DFT results

SmPd2Al3 (P6/mmm); optB88-vdW; V/N 18.0 Å³/atom; vs experimental value: volume = 17.76 Å³/atom (diffraction)